DFT results

hexagonal VSe (P6̄m2) / BEEF-vdW / volume: 15.8 Å³ per atom [experiment: VSe (P63/mmc): volume 16.59 Å³/atom (diffraction)]
monoclinic Al₄BNPAs₃ (Cm) / DFT (PBEsol) / volume: 17.8 Å³ per atom
orthorhombic ordered GaP₀.₆As₀.₄ (Imm2) / PET-OMAD-S (machine-learned potential) / volume: 21.1 Å³ per atom
Ge2Sn4SiC (Amm2) / DFT (r2SCAN) / volume: 25.1 Å³ per atom
orthorhombic Rb₂CuAuC₄ (Pmmm), external pressure of 1 GPa / DFT-LDA (remark: doubtful: it relaxed to a cell whose proportions differ from the given one's by over 8%) / volume: 22.1 Å³ per atom
triclinic MgBi₄O₈ (P1̄) / hybrid DFT (HSE06) / volume: 15.3 Å³ per atom
Pt2Si (I4/mmm) / AM05 / volume: 15.2 Å³ per atom [experiment: volume 15.49 Å³/atom (diffraction)]
tetragonal RbMgTlF₄ (I4mm), -1.2% biaxial strain parallel to (001) / DFT-LDA / volume: 14.9 Å³ per atom
tetragonal LiAlI₄ (I4̄), -0.5% biaxial strain parallel to (100) / WC / volume: 39.7 Å³ per atom
ZrNi4Ag (F-43m), -1.2% biaxial strain in the (001) plane / EAM (force field) / volume: 13.1 Å³ per atom
BSi2As (I-42d), at 4.5 GPa / DFT (PBEsol) / volume: 15.5 Å³ per atom
monoclinic Cu₂ZnCdV₂O₈ (C2/m) / PET-OMat-S (machine-learned potential) / volume: 12.3 Å³ per atom
orthorhombic CoNiFe (Imm2) / EAM (force field) / volume: 11.2 Å³ per atom
rhombohedral MgCd₂Zn₂O₅ (R3m), -2% biaxial strain parallel to (101̄0) / hybrid DFT (HSE06) / volume: 13.3 Å³ per atom
hexagonal CaCuP (P6₃/mmc) / DFT-LDA / volume: 17.3 Å³ per atom
monoclinic Ba₂SnF₈ (C2/m) / DFT (r2SCAN) / volume: 18.4 Å³ per atom
triclinic AlIn₃P₂AsSb (P1), uniaxial strain ∥ [010]: +2% / HISS / volume: 26.7 Å³ per atom
tetragonal BaSe₃ (P4̄2₁m), uniaxial strain ∥ [100]: +3.6% / PET-MAD-S 1.6 (machine-learned potential) / volume: 29.1 Å³ per atom [experiment: unstrained BaSe3 (P-421m): volume 28.15 Å³/atom (diffraction)]
orthorhombic ordered Sn₀.₅Ge₀.₅O₂ (Cmmm), -1.5% biaxial strain parallel to (001) / PET-OMat-S+D3(BJ) (machine-learned potential) / volume: 10.8 Å³ per atom
tetragonal Au₂AgZn (P4/mmm) / PET-OMAD-S (machine-learned potential) / volume: 16.0 Å³ per atom
tetragonal BaRh₂Sb₂ (I4/mmm) / SevenNet-l3i5 (machine-learned potential) (remark: doubtful: it relaxed to a cell whose proportions differ from the given one's by over 8%) / volume: 24.9 Å³ per atom
tetragonal V₃Mo₅ (P4/mmm) / BLYP / volume: 15.4 Å³ per atom
triclinic InBiTa₂O₈ (P1̄), +1.6% biaxial strain parallel to (001) / hybrid DFT (HSE06) / volume: 13.0 Å³ per atom
RbCa2O6I (R-3) / SevenNet-l3i5 (machine-learned potential) / volume: 16.3 Å³ per atom
rhombohedral Zn₅S₂Se₂Te (R3m) / hybrid DFT (HSE06) / volume: 23.0 Å³ per atom
orthorhombic Zr₃PdPt₂Zn₃In₃ (Imm2), external pressure of 10 GPa / DFT (PBEsol) / volume: 16.4 Å³ per atom
monoclinic HfZr₂S₂Se₂Te₂ (Cm) / r²SCAN+D3(BJ) / volume: 26.9 Å³ per atom
rhombohedral In₅Ga₂P₃Sb₄ (R3m) / DFT (PBEsol) / volume: 29.0 Å³ per atom
rhombohedral ordered Ga₀.₅Al₀.₅Bi (R3m) / DFT (r2SCAN) / volume: 32.2 Å³ per atom
orthorhombic NbAu₅ (Cmmm) / mBEEF / volume: 17.1 Å³ per atom
10H-ZnS, -1.6% biaxial strain parallel to (0001) / Stillinger-Weber (force field) / volume: 19.5 Å³ per atom [experiment: unstrained ZnS (10-layer polytype, P63mc): volume 19.76 Å³/atom (diffraction)]
Pd (Fm-3m) / CHGNet 0.3.0 (machine-learned potential) / volume: 15.4 Å³ per atom [experiment: volume 14.75 Å³/atom (diffraction)]